Computed values

karelianite (V₂O₃); r2SCAN0; bulk elastic modulus: 239 GPa [expt.: bulk modulus = 197 GPa (powder, synchrotron X-ray diffraction in helium to 18.9 GPa)]
Cs₃Cu₂I₅ in #62, structure relaxed with r2SCAN+rVV10; mTASK; calculated energy gap: 4.23 eV [expt.: band gap = 3.8 eV (single crystal)]
LiI in #225, structure relaxed with r2SCAN+rVV10; r2SCAN (remark: of the electrons alone, at long wavelengths); optical refractive index: 1.97; birefringence Δn: 0.000 [expt.: refractive index = 1.96 (at 470 nm, Eu-activated)]
GdN in Fm-3m; r2SCANh; volume per atom: 15.4 Å^3/atom [expt.: volume = 15.62 Å³/atom (diffraction)]
HgCl₂ in #62; vdW-DF-cx; lattice parameter a: 12.647 Å; b: 5.983 Å; cell length c: 4.283 Å [expt.: a = 12.776, b = 5.986, c = 4.333 Å (on the paper's own axes)]
alpha-GeSe; SCAN; volume per atom: 24.3 Å^3/atom [expt.: volume = 22.57 Å³/atom (diffraction)]
calcite-type GaBO₃ in #167, at the r²SCAN equilibrium geometry; HSE06; calculated Eg (direct): 6.26 eV
huebnerite MnWO₄; r2SCAN+U; bulk elastic modulus: 139 GPa [expt.: bulk modulus = 131 GPa (single crystal, high-pressure single-crystal diffraction of Macavei and Schulz)]
stolzite (PbWO₄); rVV10; elastic stiffness constant C33: 96.8 GPa; elastic stiffness constant C44: 26.4 GPa; elastic stiffness constant C66: 41.5 GPa
NaAl₁₁O₁₇ in #194; optB86b-vdW; isotropic shear modulus: 69.3 GPa; E (polycrystalline average): 181 GPa; isotropic transverse contraction ratio: 0.306; elastic stiffness constant C11: 324 GPa; elastic stiffness constant C12: 126 GPa; elastic stiffness constant C13: 66.6 GPa [expt.: Young's modulus = 210 GPa (beta alumina, ceramic, nominal composition), Poisson's ratio = 0.25 (β-Al2O3), C11 = 351 GPa (beta alumina, single crystal, optical interferometry), C12 = 143 GPa (beta alumina, single crystal, inelastic neutron scattering)]
monoclinic Ga₂O₃; PBE0; bulk elastic modulus: 183 GPa [expt.: bulk modulus = 182.6 GPa (single crystal, resonant ultrasound spectroscopy)]
KYbSiS₄ in #4; HSE06+D3; spin moment at the Yb site: 0.97 μB
OsGe2 in C2/m; r2SCAN; volume per atom: 15.8 Å^3/atom
Heusler Ni₂TiGa in #225; PBE; lattice parameter a: 5.896 Å [expt.: a = 5.88 Å (diffraction)]
pseudo-hollandite TlCr₅Se₈; optB86b-vdW; net magnetic moment μ: 0.21 μB per atom
CsLiSO₄ in #62; rev-vdW-DF2; lattice parameter a: 8.602 Å; b: 5.465 Å; cell length c: 9.604 Å [expt.: a = 8.82, b = 5.456, c = 9.456 Å (diffraction, on the paper's own axes)]